DFT-PBEsol gives Li6YLuAs4 (space group C2/m, monoclinic) (+2% biaxial strain parallel to (100)) a volume per atom of 17.2 A^3/atom. DFT-PBEsol gives V4NiPd (space group Cmmm, orthorhombic) (+3% biaxial strain parallel to (001)) a volume per atom of 12.9 A^3/atom. DFT-r2SCAN predicts that MgZn5S2Se4 (space group Cm, monoclinic) (uniaxially strained by -0.5% along [001]) has a volume per atom of 22.2 A^3/atom. MACE-MPA-0 (machine-learned potential) gives CrNi5 (space group P-62m) a volume per atom of 11.0 A^3/atom. rVV10 predicts that ZrSnS2Se2 (space group Pm) (at 6 GPa) has a volume per atom of 22.4 A^3/atom. PET-OMat-S+D3(BJ) (machine-learned potential) gives In2GaN3 (space group P-3m1, trigonal) (uniaxially strained by +1.5% along [0001]) a volume per atom of 11.8 A^3/atom. DFT-HSE06 gives Au2ZnSiS4 (space group Pmn2_1, orthorhombic) (-1.2% biaxial strain parallel to (001)) a volume per atom of 21.5 A^3/atom. optB86b-vdW gives KAuO2 (space group C2/m) a volume per atom of 16.6 A^3/atom. In experiments on KAuO2 (Pmmm), the volume is 15.75 Å³/atom (diffraction).